First-principles data

monoclinic BCLa$_6$Mg$_4$ in C2/m
functional: GGA-PBEsol
mean distance from C to its 6 nearest neighbours: 2.572 Å
mean distance from B to its 6 nearest neighbours: 2.694 Å

In6As5Sb in P-1, Se substituting for As (site 2 of 3), 1 in 10
functional: GGA-PBEsol
density of states within about 0.4 eV of the Fermi level: 0.437 states/eV per atom

orthorhombic FeSiU in Pnma, substitutional zirconium impurity at the uranium site, doped with 25% zirconium
functional: GGA-PBEsol
density of states within about 0.4 eV of the Fermi level: 1.380 states/eV per atom
spin polarisation near the Fermi level: 12.53 %
net spin moment of the cell: 1.271 μB
largest spin moment on one atom: 0.652 μB

monoclinic Ga$_2$In$_3$P$_2$Sb$_3$ in Cm, neutral antimony on the indium site (next to 4 Sb), 30-atom supercell, elemental reference states
functional: HSE
remark: doubtful: it includes the strain energy of another functional's geometry
formation energy: 1.57 eV

LiSO3F in C2/m, sheet, 1 layer
functional: r²SCAN+rVV10
electron affinity: 1.37 eV

tetragonal As$_3$Cu$_2$OU$_2$ in P4/nmm, substitutional silicon impurity at the arsenic site (site 3 of 3), doped with 16.7% silicon
functional: DFT-LDA
density of states within about 0.4 eV of the Fermi level: 1.437 states/eV per atom
spin polarisation near the Fermi level: 72.04 %
net spin moment of the cell: 7.386 μB
largest spin moment on one atom: 2.041 μB

double perovskite Ca$_2$MnO$_6$W, neutral oxygen vacancy (next to 1 Ca, 1 Mn and 1 W), 40-atom supercell
functional: HSE
remark: not the ground state
computed widest gap near the Fermi level: 1.321 eV
computed gap between filled and empty levels: 1.321 eV
net spin moment of the cell: 18 μB
largest spin moment on one atom: 4.364 μB

trigonal F$_2$O$_6$P$_2$Sn in P$\bar{3}$
functional: HSEsol
computed smallest direct gap: 6.842 eV

tetragonal BiPd$_{14}$Zr in P4/mmm, neutral palladium vacancy (site 5 of 5), 32-atom supercell, elemental reference states
functional: PET-OMAD-S (machine-learned potential)
formation energy: 1.45 eV

trigonal CoNi in P$\bar{3}$m1, neutral cobalt on the nickel site, in the nickel-rich limit, using a cell of 36 atoms
functional: r²SCAN
formation energy: 0.02 eV

(110) cubic MgNi$_2$Sb surface in Fm$\bar{3}$m, d$_{slab}$ = 4.3 Å
functional: HSE
computed band gap: 0.00 eV

orthorhombic rubidium permanganate (RbMnO$_4$) in Pnma, (001) face, d$_{slab}$ = 7.6 Å
functional: r²SCAN
surface energy: 0.14 J/m²

ZrTiCu in I4mm
functional: DFT-LDA
computed band gap: 0.00 eV

cubic Al$_4$Co$_7$RuTa$_4$ in P$\bar{4}$3m
functional: HSE
computed band gap: 0.00 eV

monoclinic potassium tantalate (KTaO$_3$) in C2/m, substitutional titanium impurity at the tantalum site (5-fold site), doped with 12.5% titanium
functional: HSE
computed widest gap near the Fermi level: 4.061 eV
computed gap between filled and empty levels: 0.954 eV
net spin moment of the cell: 1 μB
largest spin moment on one atom: 0.308 μB
experiment: undoped KTaO3 (cubic perovskite, Pm-3m): band gap = 3.57 eV (electroreflectance)

tetragonal AsBaBiCu in P4/nmm, neutral arsenic on the copper site, 32-atom supercell, elemental reference states
functional: HSE
remark: doubtful: it includes the strain energy of another functional's geometry
formation energy: 0.66 eV

(010) orthorhombic MnPZr surface in Pnma, d$_{slab}$ = 5.4 Å
functional: HSE
density of states within about 0.2 eV of the Fermi level: 0.399 states/eV per atom
spin polarisation near the Fermi level: 24.99 %
largest spin moment on one atom: 3.829 μB

(100) monoclinic Se$_3$Sn surface in P2$_1$/m, d$_{slab}$ = 5.6 Å
functional: MS1
computed band gap: 0.64 eV

TaNb3AsP3 in Cm
functional: r²SCAN+SOC
density of states within about 0.4 eV of the Fermi level: 0.212 states/eV per atom

tetragonal CaFeNP in P4/nmm
functional: GGA-PBEsol
density of states within about 0.4 eV of the Fermi level: 0.380 states/eV per atom

(100) orthorhombic AlAsGaN surface in Pmn2$_1$, d$_{slab}$ = 13.9 Å
functional: r²SCAN
computed band gap: 0.96 eV

NiAs-type TiSe in P63/mmc, Ge substituting for Ti, 1 in 18
functional: GGA-PBEsol
density of states within about 0.4 eV of the Fermi level: 0.656 states/eV per atom

trigonal Ga$_2$In$_2$SSe$_3$ in P3m1, neutral sulfur self-interstitial, 48-atom supercell, elemental reference states
functional: r²SCAN+rVV10
formation energy: 1.30 eV

monoclinic CsF$_6$HPt in C2, neutral fluorine self-interstitial, 36-atom supercell
functional: GAM
net spin moment of the cell: 1 μB
largest spin moment on one atom: 0.261 μB

TaNbCo3Al3 in P4mm, Ru substituting for Co (next to 4 Al, 4 Co and 4 Ta), 1 in 12
functional: r²SCAN
substitution energy: -0.93 eV

tetragonal Ag$_3$CrS$_4$ in I$\bar{4}$2m
functional: TM
density of states within about 0.4 eV of the Fermi level: 0.379 states/eV per atom
spin polarisation near the Fermi level: 64.75 %
largest spin moment on one atom: 1.298 μB

(110) tetragonal AlNbTiW surface in P4mm, d$_{slab}$ = 11.5 Å
functional: GGA-PBEsol
surface energy: 2.44 J/m²

Fe3Ir in Fm-3m, neutral Fe vacancy (next to 8 Fe), 32-atom cell, Ir-rich
functional: mBEEF
remark: doubtful: it includes the strain energy of another functional's geometry
formation energy: 1.63 eV

Nb7Mo in I4/mmm
functional: r²SCAN+D3(BJ)-ATM
volume: 17.5 Å³ per atom

TiAu2 in I4/mmm
functional: r²SCAN
density of states within about 0.4 eV of the Fermi level: 0.509 states/eV per atom
spin polarisation near the Fermi level: 42.41 %
largest spin moment on one atom: 0.488 μB

hexagonal manganese disulfide (MnS$_2$) in P6$_3$mc, isolated sheet, 2 layers thick
functional: rev-vdW-DF2
computed band gap: 0.00 eV
experiment: bulk MnS2 (Pa-3): band gap = 2.0 eV (approximate value quoted from Zhou et al.)

(100) orthorhombic C$_4$Mo$_3$W surface in Pmn2$_1$, d$_{slab}$ = 5.8 Å
functional: GGA-PBEsol
density of states within about 0.2 eV of the Fermi level: 0.564 states/eV per atom